Simulation summary

Ti2Cu3Ga [R-3m], on the lattice of Sc2Cu3Ga / DFT-r2SCAN / electronic density of states near the Fermi level (within about 0.2 eV): 0.542 states/eV per atom / near-EF spin polarization: -7.84 %
Hg2Zn2SeS3 [C2] / MS-B86bl (remark: doubtful: it includes the strain energy of another functional's geometry) / alloy formation enthalpy from the I-42d parent compounds HgZnS2 and HgZnSe2: 3.281 meV atom⁻¹
Nb2VCu [Ama2] / SevenNet-0 (machine-learned potential) / volume per atom: 15.7 Å^3/atom
SnSiS2Se2 [C2] / PET-OMAD-S (machine-learned potential) / volume per atom: 26.4 Å^3/atom
ZnCd3Te4 [R3m] / DFT (LDA) (remark: doubtful: it includes the strain energy of another functional's geometry) / enthalpy of formation: -0.34 eV/atom
zinc-blende SiGe [F-43m], +3.6% uniaxial strain along [001], other dimensions held / DFT-PBEsol / min. optical phonon freq. at Γ (imag. as negative): 393.8 cm⁻¹
InAl3P2As2 [P-4m2] / DFT-r2SCAN (remark: without LO-TO splitting) / highest optical phonon frequency at Γ: 428 cm⁻¹
2H-MoTe2, +1% uniaxial strain along [0001] / DFT-HSE06 / calculated bandgap: 1.25 eV; vs experiment: unstrained MoTe2 (2H, P63/mmc): band gap = 1.0 eV
Sc2InYN4 [P2/m] / DFT-PBEsol / aggregate shear-wave velocity VS: 4.608 km s⁻¹ / elastic Debye temperature θD: 658.4 K
LaAg2Al2 [I4/mmm], at 1.5 GPa / PET-OMAD-S (machine-learned potential) (remark: doubtful: it relaxed to a cell whose proportions differ from the given one's by over 8%) / min. optical phonon freq. at Γ (imag. as negative): 89.00 cm⁻¹
MAX-phase Mo2GaC / DFT-HSE06 / electronic density of states near the Fermi level (within about 0.2 eV): 0.455 states/eV per atom
Cu2VS4 [P-42m], +2.4% biaxial strain in the (001) plane, other dimensions held / HSE06+D3(BJ) (remark: without LO-TO splitting) / highest optical phonon frequency at Γ: 477 cm⁻¹
MgZn2SSe2 [Imm2] / HISS / calculated bandgap: 3.33 eV
MgAg2SnSSe3 [Cm] / ωB97X / calculated bandgap: 5.49 eV
SrGeSn2O6 [Imm2] / MACE-MPA-0 (machine-learned potential) / min. optical phonon freq. at Γ (imag. as negative): 71.15 cm⁻¹
r-BN [R3m], -0.75% biaxial strain in the (0001) plane / HSE06+BSE / lowest direct exciton binding energy: 0.837 eV / EX (lowest bright state): 5.250 eV / BSE refractive index at 589 nm: 2.196; vs experiment: unstrained BN (hexagonal, P63/mmc): exciton binding energy = 150 meV, or 0.15 eV (approximate); unstrained BN (phase not stated): refractive index = 2.117 (at 589 nm, 4-coordinate polymorph)
MgZnSeTe [R3m], -0.8% biaxial strain in the (0001) plane / SevenNet-l3i5 (machine-learned potential) / volume per atom: 28.2 Å^3/atom
LiTaPtHg [F-43m] / rSCAN / calculated minimum direct energy gap: 1.390 eV
RuAuO3 [Pmmm] / DFT-HSE06 / calculated bandgap: 0.00 eV
MgLa2GeO6 [C2/m] / DFT-r2SCAN / static k value: 24.3
SnPtS3Se [Cm] / r²SCAN+rVV10 / calculated bandgap: 0.66 eV
Ta3Nb5Pt2 [Amm2] / DFT-r2SCAN / min. optical phonon freq. at Γ (imag. as negative): 51.29 cm⁻¹
PtGe2 [Fm-3m] / DFT-PBEsol / enthalpy of formation: -0.35 eV/atom
ZrCo3Si2 [P6/mmm] / DFT-HSE06 / calculated bandgap: 0.00 eV
HfTa2NbC4 [Pmm2], on the lattice of HfTa2VC4 / DFT-r2SCAN / electron-phonon interaction constant lambda: 0.726 / electron mean free path (EMFP) at 300 K: 4.853 nm
WC-type WN, +5.4% shear strain between [1-100] and [11-20] / optB86b-vdW / electronic density of states near the Fermi level (within about 0.2 eV): 0.532 states/eV per atom / avg. Fermi velocity vF: 6.836 10⁵ m/s / E_strained − E_unstrained: 22.51 meV atom⁻¹ / τ: 12.66 GPa
YSc2Ni3 [P4/mmm], on the lattice of YSc2Pd3 / DFT-PBEsol / calculated bandgap: 0.00 eV
K4H3F [I4/mmm], at 3 GPa / r²SCAN+D3(BJ) / min. optical phonon freq. at Γ (imag. as negative): 79.39 cm⁻¹ / average ε∞: 2.497 / directionally averaged long-wavelength refractive index: 1.580 / birefringence (ne − no): -0.004
ZrRuBr6 [P31m] / vdW-DF2 / enthalpy of formation: -1.47 eV/atom
SnGe4SiN8 [R3m] / SCAN+rVV10 / enthalpy of formation: -0.18 eV/atom
Al3TiRh4 [P4/mmm] / DFT-r2SCAN / volume per atom: 13.6 Å^3/atom
Zn5S3Te2 [C2], -3% uniaxial strain along [010] / DSH / calculated minimum direct energy gap: 2.942 eV